With RPBE, we obtain for O6Pb2SnZr (space group P4mm) a conduction-band effective mass of 0.40 mₑ.
Calculations on ordered Cd0.5Zn0.5Se0.5Te0.5 (space group Pmm2) with Stillinger-Weber (force field) yield a volume of 28.0 Å^3/atom.
With PBE+U, we obtain for F6LiNiSr (space group P-31c) a volume of 13.7 Å^3/atom.
Calculations on N5NbTi4 (space group Immm) with PET-OMat-S (machine-learned potential) yield a volume of 9.9 Å^3/atom.
Calculations on CaP2Zn2 (space group P-3m1) (under biaxial strain of -2% in the (0001) plane) with DFT (PBEsol) yield a volume of 18.0 Å^3/atom. As measured, unstrained CaP2Zn2 (P-3m1) has a volume of 19.31 Å³/atom (diffraction).
With DFT (PBEsol), we obtain for O2Si (space group C2/c) (+1.6% uniaxial deformation along [001]) a largest Si–ligand distance in the first coordination shell of 1.622 Å.
With PET-OMAD-S (machine-learned potential), we obtain for VSn2 (space group Fddd) (+0.8% uniaxial strain along [010]) a volume of 19.7 Å^3/atom. Experiment gives unstrained VSn2 (Fddd) a volume of 20.24 Å³/atom (diffraction).
With PET-OMAD-S (machine-learned potential), we obtain for BInSb2 (space group P-4m2) (under biaxial strain of -2% in the (001) plane) (remark: without LO-TO splitting) a top zone-centre optical mode of 505 1/cm.
Calculations on Al4P2AsSb (space group Pmm2) with PET-OMat-S (machine-learned potential) (remark: without LO-TO splitting) yield a top zone-centre optical mode of 390 1/cm.
With DFT (PBEsol), we obtain for SiSn (space group Cm) (+3% biaxial strain in the (001) plane) a volume of 21.6 Å^3/atom.
With PBE+D3(BJ), we obtain for FeNbS4 (space group P-6m2) (treated as non-magnetic) a calculated energy band gap of 0.00 eV.
With DFT-LDA, we obtain for O3-type CrNaO2 (at the lattice parameters of NaGaO2) a largest local spin magnetic moment μ_spin of 3.036 Bohr magnetons.
Calculations on GeRb2S3 (space group C2/m) (under biaxial strain of +4.5% in the (001) plane) with DFT (PBEsol) yield a lattice parameter a of 14.05 Å, a cell length b of 7.139 Å, a unit-cell parameter c of 9.639 Å, a mass density of 2.939 g/cm³, a mean NN distance of 2.574 Å and a shortest center-to-vertex distance in the Ge coordination polyhedron of 2.174 Å.
With WC, we obtain for 2H-SeZn a calculated direct gap Eg,dir of 1.254 eV. As measured, it has a band gap of 2.8 eV (wurtzite).
Calculations on WC-type NNb (under biaxial strain of +1.2% in the (10-10) plane) with PET-OMat-S (machine-learned potential) yield a strain energy of 7.100 meV/atom and a half-trace of the in-plane stress tensor (compression negative) of 8.251 GPa.
Calculations on ordered GeS0.125Te0.875 (space group Pmmm) with optB88-vdW yield a ΔHf of -0.14 eV atom⁻¹.
With DFT (PBE), we obtain for a sheet of MoVSe4 a near-Fermi-level density of states (DOS, window half-width ≈ 0.2 eV) of 0.500 states/eV per atom, a spin polarization near EF of -18.62 % and a largest local spin magnetic moment μ_spin of 0.585 Bohr magnetons.
Calculations on CaCl2 (space group Fm-3m) with DFT (PBEsol) yield a lattice parameter a of 6.624 Å, a mass density of 2.536 g/cm³, a mean NN distance of 2.868 Å, a shortest center-to-vertex distance in the Cl coordination polyhedron of 2.868 Å and a largest Cl–ligand distance in the first coordination shell of 2.868 Å. Measurements on CaCl2 (Pnnm) find a density of 2.15 g/cm³ (given as specific gravity).
With DFT (PBE), we obtain for ordered Hg0.4Zn0.6Se0.2Te0.8 (space group Imm2) (under biaxial strain of +3% in the (001) plane) (remark: doubtful) a strain energy of 8.589 meV/atom.
With PBE+D3(BJ), we obtain for MoSSe (space group P-6m2) (sheared by +6.75% between the [11-20] and [1-100] axes) a wavenumber of the lowest-lying optical phonon at the Brillouin zone centre (negative if imaginary) of 31.09 1/cm.
Calculations on NaTcO4 (space group I41/a) (at 3 GPa) with BLYP yield a hole effective mass mh* harmonically averaged over directions of 2.653 mₑ.
With PBE0, we obtain for BiCrO3 (space group R32) a net magnetic moment μ of 0.60 μB per atom. As measured, BiCrO3 (C2/c) has a saturation moment per atom of 0.01 μB (in a saturating field, approximate weak net moment of antiferromagnet, below 120 K).
With DFT (PBEsol), we obtain for Hf5N6Nb (space group P2/m) a volume of 11.2 Å^3/atom.
Calculations on half-Heusler GeNiTi with DFT (PBE) (remark: without LO-TO splitting) yield a top zone-centre optical mode of 274 1/cm.
With DFT (PBE), we obtain for PdSi3TiZr (space group Amm2) a volume of 16.2 Å^3/atom.
With PW91, we obtain for MoN2Ti (space group P-3m1) a near-Fermi-level density of states (DOS, window half-width ≈ 0.2 eV) of 0.303 states/eV per atom and a Fermi-surface average of vF of 3.540 10⁵ m/s.
With PET-OMat-S (machine-learned potential), we obtain for CoMnMoSc (space group P4mm) an elastic modulus C44 of 52.51 GPa, a νH of 0.294, a polycrystalline longitudinal sound velocity of 5.544 km s⁻¹, a S-wave velocity of the polycrystalline material of 2.992 km s⁻¹ and a θD^el of 409.0 K.
Calculations on MnNb2Si6 (space group C222) with r2SCAN meta-GGA yield a near-Fermi-level density of states (DOS, window half-width ≈ 0.2 eV) of 0.240 states/eV per atom, a spin polarization near EF of -40.47 % and a largest local spin magnetic moment μ_spin of 1.807 Bohr magnetons.
Calculations on Ge5Si (space group P3m1) (under biaxial strain of -1% in the (0001) plane) with HSE06 hybrid DFT yield a calculated energy band gap of 0.89 eV.
With PET-OMat-S (machine-learned potential), we obtain for ordered Hf0.25Zr0.75O2 (space group P-42m) (under biaxial strain of -1% in the (001) plane) a volume of 11.3 Å^3/atom.
With r2SCAN meta-GGA, we obtain for Nb2O8TiW (space group Cm) a volume of 13.0 Å^3/atom.
With HSE06 hybrid DFT, we obtain for HgO4S (space group Pmn21) a calculated direct gap Eg,dir of 3.787 eV.